Experiment gives PbSnO3 (Fd-3m) a band gap of 2.8 eV (powder, UV-vis diffuse reflectance). PBE0 predicts that cubic perovskite PbSnO3 has a theoretical band gap of 3.31 eV.
LDA gives TiGeSi2O8 (P3m1, no. 156) (at 5 gigapascals) a theoretical lowest direct bandgap of 4.797 eV.
Experiment gives unstrained Cu2O (Pn-3m) a volume of 12.97 Å³/atom (diffraction). rigid-ion Morse (force field) gives cuprite Cu2O (uniaxial strain ∥ [111]: +1.5%) an atomic volume of 13.0 Å3/atom.
PBEsol gives In3AlN4 (R3m, no. 160) ((10-10) in-plane biaxial strain of -2%) a c-axis length of 33.09 Å, a density ρ of 6.385 g cm⁻³, an avg. NN distance rNN of 2.035 Å, a minimum first-shell distance around N of 1.849 Å, a distance from nitrogen to the furthest atom in its first coordination sphere of 2.160 Å and a strain along the (10-10) plane normal of 1.844 %.
PBEsol predicts that NbGe2 (Cmcm, no. 63) has a density of states at the Fermi energy of 0.540 states/eV per atom.
Experiment gives CoSi (P213) a highest zone-centre phonon of 420 cm⁻¹ (single crystal, infrared reflectivity). PBE predicts that B20 CoSi (remark: without LO-TO splitting) has a highest-frequency Γ mode without LO–TO splitting of 423 cm⁻¹.
As measured, unstrained SiO2 (P41212) has a volume of 14.36 Å³/atom (301 K, diffraction). BKS (force field) predicts that alpha-cristobalite SiO2 (uniaxial strain ∥ [100]: -1.2%) has an atomic volume of 13.0 Å3/atom.
LDA gives MoTiNiAl6 (P2, no. 3) (at 7.5 gigapascals) an atomic volume of 13.8 Å3/atom.
LDA gives PbMgF4 (Pmn21, no. 31) a formation energy of -3.15 eV/atom.
Experimentally, CaPt2 (Fd-3m) has a = 7.614 Å (MgCu2 type). PBE gives C15 CaPt2 (Fd-3m) a density ρ of 12.46 g cm⁻³, an avg. NN distance rNN of 2.883 Å, an a of 7.712 Å and a Pt-site bond length averaged over the 6 nearest neighbours of 2.726 Å.
In the lab, K2MnF4 (I4/mmm) shows a = 4.174, c = 13.272 Å (K2NiF4 type) and a density of 3 g/cm³ (K2NiF4 type, pycnometry). PBEsol gives K2MnF4 (I4/mmm) an a of 4.155 Å, a c-axis length of 13.13 Å, a density ρ of 3.063 g cm⁻³ and an avg. NN distance rNN of 2.221 Å.
PBE predicts that Fe2Co4InSi (R-3m, no. 166) ((0001) in-plane biaxial strain of +1%) has an atomic volume of 12.4 Å3/atom.
MACE-MPA-0 (machine-learned potential) gives Co2Pd (P-3m1) (+1.5% biaxial strain in the (0001) plane) an atomic volume of 12.9 Å3/atom.
PBE predicts that Mo8Se3Te (P3m1) has a density of states within about 0.4 eV of the Fermi energy of 0.748 states/eV per atom.
As measured, NaFeO2 (Pna21) has a volume of 13.60 Å³/atom (diffraction). r²SCAN gives NaFeO2 (C2/m, no. 12) (remark: doubtful) an atomic volume of 10.5 Å3/atom.
MACE-MPA-0 (machine-learned potential) predicts that ZrTiN2 (C2/m, no. 12) has an atomic volume of 11.0 Å3/atom.